Computed values

DFT-LDA run on indium antimonide (InSb) finished: Hill shear modulus = 22.75 GPa, Young's modulus E in the Hill approximation = 58.68 GPa, c11 = 66.82 GPa, c12 = 36.28 GPa, c44 = 29.73 GPa, Poisson's ratio νH in the Hill approximation = 0.289 [lab value: shear modulus 23 GPa (isotropic average), Young's modulus 61.9 GPa (zincblende, isotropic polycrystal average), C11 66.7 GPa (cubic, single crystal), C12 36.7 GPa (zincblende, 298 K), C44 31.3 GPa, Poisson's ratio 0.298 (isotropic average of measured elastic constants)]
DFT (PBEsol) run on Ag2Nb4O11 (C2/m) finished: ΔEf = -2.19 eV per atom
r2SCAN meta-GGA run on LiAl2 (Fm-3m), at the lattice parameters of AuAl2 finished: density of states within about 0.2 eV of the Fermi energy = 0.353 states/eV per atom, average vF = 11.63 10⁵ m/s
DFT (PBE) run on ordered Mg0.6Zn0.4O (I4/mmm), under an applied pressure of 5 GPa finished: calculated band gap = 2.17 eV
DFT (PBE) run on ordered Ga0.5In0.5As0.5Sb0.5 (P3m1) finished: ΔEf = -0.19 eV per atom
HSE06@PBE run on ordered W0.5Mo0.5S2, ultrathin sheet, under an in-plane biaxial strain of +1.5% finished: calculated band gap = 1.96 eV
SevenNet-0 (machine-learned potential) run on Pt2NiAg2Cu7 (Pmmm) finished: ΔEf = -0.01 eV per atom
WC run on Co2AgCu2 (C2/m), uniaxial strain ∥ [001]: +2% finished: density of states within about 0.2 eV of the Fermi energy = 0.918 states/eV per atom, spin polarization near the Fermi level = -65.71 %, largest local magnetic moment (spin contribution) = 1.653 Bohr magnetons
optB88-vdW run on ordered HfTa1.5Nb0.5C3 (Cm) (remark: doubtful: it includes the strain energy of another functional's geometry) finished: ΔEf = -0.86 eV per atom
DFT (PBEsol) run on Mg3Hg3S5Se (P3m1) finished: density of states within about 0.4 eV of the Fermi energy = 0.144 states/eV per atom
vdW-DF run on ordered SrZr0.5Ti0.5O3 (I4/m) finished: mean atomic volume = 13.6 Å³ per atom
DFT (PBEsol) run on ordered In0.5Al0.5Sb (R3m) finished: mean atomic volume = 31.9 Å³ per atom
optB88-vdW run on ScAlNb2O8 (C222), +3.6% biaxial strain in the (010) plane, other dimensions held (remark: doubtful) finished: orientationally averaged effective hole mass (harmonic average) = 1.772 mₑ
SevenNet-l3i5 (machine-learned potential) run on ScYN2 (P4/mmm), at the lattice parameters of ScInN2 finished: Hill shear modulus = 139.0 GPa, Young's modulus E in the Hill approximation = 350.7 GPa, c11 = 432.1 GPa, c12 = 196.3 GPa, c13 = 120.8 GPa, c33 = 464.1 GPa
DFT (PBEsol) run on CoNiSi4 (R-3m), uniaxial strain ∥ [11-20]: +1.5% finished: DOS at the Fermi level = 0.199 states/eV per atom
PBE+U run on Gd2Co12P7 (P-6) finished: total magnetic moment per atom = 0.91 Bohr magnetons per atom